indium phosphide was studied in HSE06, where its B (HSE06) equals 69 GPa, its modulus of rigidity from HSE06 equals 36 GPa and its modulus of elasticity (HSE06) equals 92 GPa. In experiments on it, the bulk modulus is 71.1 GPa, the shear modulus is 33 GPa and the Young's modulus is 89 GPa.
orthorhombic arsenic pentoxide was studied in r2SCAN, where its volume equals 12.2 Å³/atom. Measurements on As2O5 (P212121) find a volume of 12.07 Å³/atom (diffraction).
Within HSE06, rocksalt tin telluride is found to have a calculated energy gap of 0.17 eV. Experimentally, SnTe (Fm-3m) has a band gap of 0.3 eV (NaCl type).
monoclinic HfO9V3 (Cc, No. 9) was studied in r²SCAN+U, where its elastic shear modulus equals 25 GPa and its elastic modulus equals 62 GPa.